Computed values

formula & symmetry & case & experiment & functional & remark & result \\
\hline
ThGeSe & I4/mmm & Ga incorporated on the Ge sublattice, 1 in every 10 substituted & - & DFT-r2SCAN & - & cell parameter a 4.060 angstrom; cell parameter along the c axis 17.67 angstrom; mean distance between the dopant and its 8 nearest neighbours 2.983 angstrom; relative change in mean atomic volume 0.099 % \\
WMoS₄ & C2/m & sheet, 1 ML & - & LAK & - & ionization potential (IP) 6.03 eV \\
(11-20) BiSb surface & R3m & d_slab = 11.2 Å & - & revPBE & - & calculated lowest direct bandgap 0.317 eV \\
(1 0 1) Ta₂Co surface & I4/mcm & d_slab = 9.7 Å & - & DFT-r2SCAN & - & work function 4.32 eV \\
B₃N₂P & P3m1 & S incorporated on the P sublattice, 1 in every 4 substituted & - & DFT-r2SCAN & - & substitutional energy 1.26 eV \\
Hf₃NbC₄ & R-3m & neutral Nb vacancy defect, 32 atoms/cell & - & DFT-r2SCAN & - & mean outward displacement of first-shell atoms from the defect site 0.084 angstrom; maximum change in position of a host atom 0.088 angstrom \\
(0001) beta-Ge₃N₄ surface & P6₃/m & d_slab = 4.7 Å & - & DFT-PBE & - & calculated band gap 0.41 eV \\
(0 1 0) Pd₅PtGe₃ surface & Amm2 & d_slab = 5.8 Å & - & DFT-PBE & - & electronic density of states near the Fermi level (within about 0.2 eV) 0.305 states/eV per atom \\
GaAlSb₂ & P3m1 & neutral Al on the Ga site, 36 atoms/cell & - & B3LYP & - & calculated largest gap near E_F 1.458 eV; calculated HOMO-LUMO gap 1.458 eV \\
(11-20) YGa₂ surface & P6/mmm & d_slab = 12.7 Å & bulk YGa2 (C32, P6/mmm): band gap = 0 eV (a metal, no gap) & DFT-PBE & - & calculated band gap 0.00 eV \\
BiSbSeTe₂ & R3m & - & - & DFT (LDA) & doubtful: it includes the strain energy of another functional's geometry & heat of formation -0.21 eV atom⁻¹ \\
(0 0 1) K2NiF4-type Sr₂CrO₄ surface & - & d_slab = 19.1 Å & - & PET-OMat-S (machine-learned potential) & - & γ_surf 0.52 J/m2 \\
Sc₂InGa₂N₅ & Imm2 & - & - & DFT-PBEsol & - & ω_max(Γ) of the simulation cell 628.2 cm⁻¹ \\
(0 1 0) Zn₃SSeTe surface & Cm & d_slab = 4.1 Å & - & HSE06@PBE & - & E_vac − E_CBM 2.97 eV \\
Ge₃Si₃N₈ & P-6 & Sb incorporated on the Ge sublattice, doped with 16.7% antimony & - & DFT-PBE & - & cell parameter a 7.998 angstrom; cell parameter along the c axis 3.050 angstrom; mean distance between the dopant and its 4 nearest neighbours 2.064 angstrom; relative change in mean atomic volume 3.318 % \\
BaSrSi₂N₄ & Cmc2₁ & - & - & GLLB-SC & - & hole conductivity effective mass (directional harmonic mean) 1.078 m₀ \\
InGa₃Al₄N₈ & Pm & neutral Ga on the Al site (site 1 of 4), 32-atom supercell, elemental reference states & - & DFT-PBEsol & - & formation enthalpy 1.73 eV \\
(0 1 0) AgGaSeTe surface & Cm & d_slab = 7.9 Å & - & optB88-vdW & doubtful: the cells may differ in a second way, such as a distortion that only some of them made, so their differences needn't come from the stated change & electronic density of states near the Fermi level (within about 0.2 eV) 0.191 states/eV per atom \\
As₂Se₃ & - & sheet & - & WC & - & E_vac − E_CBM 3.78 eV \\
(1 0 0) AlGa₂P₃ surface & Cmc2₁ & d_slab = 17.5 Å & - & rSCAN & doubtful: it includes the strain energy of another functional's geometry & γ_surf 0.78 J/m2 \\
Li₂Si₂O₅ & Ccc2 & - & a = 5.807, b = 14.582, c = 4.773 Å (293 K, diffraction, on the paper's own axes) & DFT-PBEsol & - & cell parameter a 5.833 angstrom; cell parameter along the b axis 14.69 angstrom; cell parameter along the c axis 4.793 angstrom \\
(1 1 1) Na₂O surface & Fm-3m & d_slab = 16.0 Å & - & DFT (LDA) & doubtful: it includes the strain energy of another functional's geometry & γ_surf 0.48 J/m2 \\
TiAl & Pmmm & - & TiAl (P4/mmm): density = 3.9 g/cm³ & DFT-PBEsol & - & cell parameter a 3.034 angstrom; cell parameter along the b axis 3.780 angstrom; cell parameter along the c axis 8.525 angstrom; density 3.813 g/cc; average nearest-neighbor distance 2.807 angstrom; separation of the closest pair of atoms 2.804 angstrom \\
β-Sn & I41/amd & (110) surface, 12.6 Å film & - & DFT-PBE & - & average nearest-neighbor distance 3.048 angstrom; film thickness measured between the outermost atomic centers 10.54 angstrom; separation of the closest pair of atoms 3.029 angstrom \\